Bi$_{2}$SnO$_{5}$ (Cmc2$_{1}$, No. 36) was studied in r2SCAN, where its average volume per atom equals 16 A^3/atom.
Within LDA, O (P4$_{2}$/mnm, No. 136) is found to have an average volume per atom of 15 A^3/atom.
Within r2SCAN, Cu$_{6}$InO$_{8}$ (Fm$\bar{3}$m, No. 225) is found to have an average volume per atom of 13 A^3/atom.
RhCu$_{7}$ (P$\bar{6}$m2, No. 187) was studied in GFN1-xTB (tight binding), where its average volume per atom equals 15 A^3/atom.
Within SevenNet-0 (machine-learned potential), HgZnO$_{2}$ (R$\bar{3}$m, No. 166) (biaxially strained by -0.8% in the (10$\bar{1}$0) plane) (remark: doubtful: a label or description may not fit the structure that was computed) is found to have an average volume per atom of 14 A^3/atom.
YScN$_{2}$ (R$\bar{3}$m, No. 166) was studied in r2SCAN, where its average volume per atom equals 13 A^3/atom.
Experiment gives PbO2 (Pbcn) a volume of 13.49 Å³/atom (diffraction). α-PbO2 (Pbcn) was studied in LDA (remark: doubtful: it relaxed to a cell whose proportions differ from the given one's by over 8%), where its average volume per atom equals 13 A^3/atom.
Within SevenNet-0 (machine-learned potential), NbTaGe (I4/mmm) is found to have an average volume per atom of 18 A^3/atom.
Within r2SCAN, Zr$_{5}$Ta (P$\bar{6}$2m, No. 189) is found to have an average volume per atom of 22 A^3/atom.
Within SevenNet-l3i5+D3(BJ) (machine-learned potential), LaFBr$_{2}$ (P6$_{3}$/mmc, No. 194) is found to have an average volume per atom of 26 A^3/atom.
Within PET-OMAD-S (machine-learned potential), Mg2Sn4Se5Te (P3m1) is found to have an average volume per atom of 25 A^3/atom.
Within r2SCAN, Au$_{3}$VO$_{4}$ (I$\bar{4}$2m, No. 121) is found to have an average volume per atom of 15 A^3/atom.
Within PET-OMat-S (machine-learned potential), Pu2C3-type Y$_{2}$C$_{3}$ (P = 8 GPa) is found to have an average volume per atom of 13 A^3/atom.
InAl$_{4}$BAs$_{6}$ (Cm, No. 8) was studied in LDA, where its average volume per atom equals 22 A^3/atom.
Within r2SCAN+SOC, Rh2Ir3Pt3 (C222) is found to have an average volume per atom of 14 A^3/atom.
Within PET-OMat-S (machine-learned potential), MoWFe$_{2}$As$_{4}$ (Pm, No. 6) is found to have an average volume per atom of 16 A^3/atom.